First-principles data

compound & symmetry & case & functional & remark & result & experimental value \\
\hline
TiAl$_2$ & - & (010)-oriented film, ~12 Å thick, outermost Al replaced by Ni & PBE & - & work function 3.76 eV & - \\
ZrTiO4 & P21 & V substituting for Ti, 1 in 4 & LAK & - & net spin moment of the cell 1 μB; largest spin moment on one atom 1.023 μB & - \\
rhombohedral ScAl$_5$N$_6$ & R3, No. 146 & Sn$_{Sc}$, on 1 of 4 sublattice sites & LDA & - & substitution energy 5.50 eV & - \\
orthorhombic YCo$_4$Ni & Cmmm, No. 65 & - & PBEsol & - & density 8.068 g/cm³; mean distance to the nearest neighbour 2.446 Å; lattice constant a 4.735 Å; lattice constant b 8.580 Å; lattice constant c 3.884 Å; mean distance from Ni to its 6 nearest neighbours 2.453 Å & - \\
TiH2 & - & (101) film, about 8 Å thick, with F for the outermost H & PBEsol & - & calculated band gap 0.00 eV & - \\
MgV2O6 & C2/m & - & PBEsol & - & lattice constant a 9.877 Å; lattice constant b 3.462 Å; lattice constant c 6.999 Å & a = 9.28, b = 3.501, c = 6.731 Å (powder, X-ray diffraction, on the paper's own axes) \\
rhombohedral ordered RuGe$_{0.25}$Si$_{0.75}$ & R3, No. 146 & neutral Va$_{Ge}$, 32-atom simulation cell, with respect to the elemental phases & r2SCAN & doubtful: it includes the strain energy of another functional's geometry & formation energy 2.49 eV & - \\
trigonal EuCd$_2$As$_2$ (0001) & P-3m1, No. 164 & slab thickness = 14.2 Å & MACE-MPA-0 (machine-learned potential) & - & surface energy 0.46 J/m² & - \\